Computed values

Formula; Symmetry; System; experiment; Theory; Remark; Atomic volume [Å³/atom]
NbPtTe4; P2/m; at 1.5 GPa; -; r2SCAN+D3(BJ); -; 26.1
ordered CdS0.5Se0.5; C2/m; ε_biax = +1.5% in the (100) plane; -; WC; -; 21.2
α-nickel sulphide; -; -; volume 13.60 Å³/atom (diffraction); rSCAN; -; 13.1
Mo2Hf; Fd-3m; -; volume 18.13 Å³/atom (diffraction); PBEsol; -; 17.5
Sn3STe2; P-3m1; ε_[0001] = -2%, uniaxial; -; PBEsol; -; 28.2
Ni2Pd; P63/mmc; at p = 7.5 GPa; -; PET-OMat-S (machine-learned potential); -; 12.2
Si3C; P21/m; -; -; r2SCAN; -; 15.4
Mg2ZnO3; P-3m1; -0.8% uniaxial strain along [1-100]; -; r2SCAN; -; 9.4
ZnMn; Pm-3m; -; volume 14.47 Å³/atom (diffraction); PBE; not the ground state; 13.4
ordered W0.5Mo0.5O3; P21/m; at p = 4 GPa; -; PBE; -; 13.9
Cu3Te2; P4mm; -; -; PET-OMat-S (machine-learned potential); -; 19.8
WGd3Na3Si4; P3m1; -; -; PBE+U; -; 23.2
Pd2Ge; P63/mmc; at 6 GPa; -; optB86b-vdW; -; 14.6
Ga2AsBi; P-4m2; at p = 0.5 GPa; -; PET-OMat-S (machine-learned potential); doubtful: it relaxed to a cell whose proportions differ from the given one's by over 8%; 23.0
HfSi4C5; P3m1; -; -; PBE; -; 11.6
InGaAl2N4; Cm; -; -; PBE; -; 12.2
ordered Mg0.5Zn0.5F2; P-421m; -; -; PBE; -; 11.8
Pt7Sb; Fm-3m; -; -; GFN1-xTB (tight binding); -; 15.8
kesterite-type copper zinc tin selenide; -; at p = 0.5 GPa; Cu2ZnSnSe4 (I-42m) at ambient pressure: volume 22.93 Å³/atom (diffraction); MACE-MPA-0 (machine-learned potential); -; 23.7
NbTa2VN4; P3m1; at p = 3 GPa; -; PET-OMAD-S (machine-learned potential); -; 12.1
W2Mo2Se3Te5; Pm; -; -; PBE+D3(BJ); -; 23.0
vanadium(IV) oxide; Fm-3m; -; VO2 (P21/c): volume 9.84 Å³/atom (diffraction); PBE; -; 8.9
NbTaLi2O6; Amm2; -; -; SevenNet-0 (machine-learned potential); -; 14.7
ordered Zn0.25Cd0.75S; P-43m; -; -; Stillinger-Weber (force field); -; 23.5